Calculated properties

Formula & Space group & Case & Theory & Remark & Result & observed \\
\hline
VLiOF2 & C2/c & - & PBE+U & - & atomic volume 11 A^3/atom & - \\
PbGaAu4 & R3 & at 6 GPa & RPBE & - & near-Fermi-level density of states (DOS, window half-width ≈ 0.2 eV) 0.315 states/eV per atom & - \\
MoTaNb2P4 & P-6m2 & - & MACE-MPA-0 (machine-learned potential) & - & single-crystal elastic constant C44 157.3 GPa & - \\
GaBAs2 & P-4m2 & - & GW (G0W0 from PBE) & - & calculated smallest valence-to-conduction band gap at the same k-point 1.240 eV & - \\
Nb5Ti5Ge6 & Amm2 & +3.6% uniaxial strain along [100] & PBEsol & - & a-axis lattice constant 5.451 Å; unit-cell parameter b 13.04 Å; unit cell dimension c 7.566 Å; crystal density 7.036 g cm⁻³; average nearest-neighbour interatomic distance 2.591 Å; minimum distance from Ge to its nearest neighbors 2.545 Å & - \\
FeWB & Fmmm & - & PET-OMat-S (machine-learned potential) & - & atomic volume 11 A^3/atom & - \\
simple cubic Sb & - & - & PET-OMat-S (machine-learned potential) & - & atomic volume 30 A^3/atom & volume = 31.55 Å³/atom (diffraction) \\
RuBC & P-6m2 & on the lattice of FeBC & PBEsol & - & near-Fermi-level density of states (DOS, window half-width ≈ 0.2 eV) 0.776 states/eV per atom; average Fermi velocity 3.959 10⁵ m/s & - \\
Mo4Se3S5 & Cm & -3.6% biaxial strain in the (100) plane, other dimensions held & LDA & - & orientationally averaged effective hole mass (harmonic average) 1.044 m0 & - \\
InGa5As6 & Pmm2 & +6.75% shear strain between [001] and [100] & HSE06@PBE & doubtful: the step to a band edge, which was taken from another method's bands, may not hold here & calculated E_gap 0.2 eV & - \\
CuPt-ordered GaAlAs2 & R3m & - & PBE & - & lowest zone-center optical phonon frequency (negative if imaginary) 66.63 cm⁻¹ & - \\
IrNdGe3 & I4mm & - & PBEsol & - & crystal density 9.622 g cm⁻³; average nearest-neighbour interatomic distance 2.561 Å; a-axis lattice constant 4.368 Å; unit cell dimension c 10.03 Å; mean distance d_avg of the 17 nearest atoms from the Nd site 3.334 Å & - \\
CrNiTe2 & P-3m1 & +1.5% uniaxial strain along [11-20] & PBEsol & - & average transverse strain -0.491 % & - \\
PtPdSi & P-62m & -0.5% biaxial strain in the (0001) plane & SevenNet-l3i5 (machine-learned potential) & without LO-TO splitting & highest Γ-point phonon frequency 358 cm⁻¹ & - \\
GaIn3Se4 & - & isolated sheet, +2.4% uniaxial strain in its plane, at right angles to a shortest lattice vector & PET-OMat-S (machine-learned potential) & - & strain energy per atom 2.934 meV/atom; 2D uniaxial stress σ (positive in tension) 1.111 N/m & - \\
PbSnSr6O2 & Fm-3m & - & PBE & - & Hill shear modulus 34.78 GPa; isotropic Young's modulus in the Voigt–Reuss–Hill (VRH) scheme 82.11 GPa; single-crystal elastic constant C11 83.52 GPa; single-crystal elastic constant C12 22.46 GPa; single-crystal elastic constant C44 37.94 GPa; polycrystalline Poisson's ratio ν (Hill average) 0.180 & - \\
Sn2Cu3Ag3 & Pm & - & PET-OMat-S (machine-learned potential) & - & Hill shear modulus 18.94 GPa; isotropic Young's modulus in the Voigt–Reuss–Hill (VRH) scheme 52.79 GPa; polycrystalline Poisson's ratio ν (Hill average) 0.393; vL (polycrystal) 3.437 km/s; isotropic aggregate VS 1.441 km/s; elastic Debye temperature θD 188.3 K & - \\
Y2MgGeO6 & P4/mmm & - & PBE0@PBE & - & calculated smallest valence-to-conduction band gap at the same k-point 5.647 eV & - \\
Ga3InP4 & R3m & -1.5% biaxial strain in the (0001) plane & PBEsol & - & lowest zone-center optical phonon frequency (negative if imaginary) 50.84 cm⁻¹ & - \\
Si5GeN8 & Pm & -3% biaxial strain in the (001) plane & r²SCAN & - & atomic volume 10 A^3/atom & - \\
ZrSc2PbO6 & R32 & at 16 GPa & PBEsol & - & change in cell volume -8.920 % & - \\
TlAgI2 & P4/mmm & - & PBE & - & crystal density 7.054 g cm⁻³; average nearest-neighbour interatomic distance 3.459 Å; a-axis lattice constant 4.009 Å; unit cell dimension c 8.292 Å; mean distance d_avg of the 8 nearest atoms from the Ag site 3.403 Å & - \\
Pb2GeSe3 & P-3m1 & +0.5% biaxial strain in the (10-10) plane & PBEsol & - & strain energy per atom 0.350 meV/atom; average in-plane normal stress (+ tensile, − compressive) 0.482 GPa & - \\
Ga4ZnMgO8 & F-43m & - & PBE+U & - & calculated E_gap 2.7 eV & Zn0.5Mg0.5Ga2O4 (alloy, spinel, Fd-3m): band gap = 4.75 eV (single crystal) \\